Simulation summary

When hexagonal diamond Si (under +2.25% shear between [11-20] and [0001]) is calculated with LDA (remark: doubtful: the gap is so narrow that the bands may be inverted), the electron effective mass m* is 0.27 m₀. In the lab, unstrained Si (phase not stated) shows an electron mass of 0.19 m_e (smallest effective mass).
When cubic AgAlCuTi [F-43m] is calculated with PET-OMat-S (machine-learned potential), the G_VRH is 34.97 GPa, the E_Hill is 95.74 GPa, the second-order elastic constant C11 is 136.3 GPa, the second-order elastic constant C12 is 114.1 GPa, the second-order elastic constant C44 is 71.63 GPa and the ν_VRH is 0.369.
When cubic CO₂ [Pa-3] (pressure: 0.5 GPa) is calculated with rev-vdW-DF2, the volume is 13.6 Å3/atom. As measured, CO2 (Pa-3) at ambient pressure has a volume of 14.82 Å³/atom (150 K, diffraction).
When tetragonal CdPb₄Se₅ [I4/mmm] is calculated with r²SCAN, the orientationally averaged effective hole mass (harmonic average) is 0.244 m₀.
When tetragonal CoMoRu₃Ti₃ [P4mm] is calculated with PBEsol+DMFT, the highest long-lived on-site d-electron moment in the paramagnetic (PM) phase is 0.851 μ_B, the maximum equal-time d-shell moment is 1.813 μ_B and the m*/m_band is 1.852.
When tetragonal SiSn [P4₁22] (under +5.4% shear between [100] and [001]) is calculated with HSE, the calculated bandgap energy is 0.17 eV.
When tetragonal Al₃Co₆MoTa₂ [P4/mmm] is calculated with LDA (remark: doubtful: it includes the strain energy of another functional's geometry), the formation enthalpy is -0.43 eV per atom.
We ran r²SCAN+D3(BJ) on monoclinic Cl₆InTl [C2] (-3.6% biaxial strain parallel to (001)) and found that its electron effective mass m* is 0.82 m₀.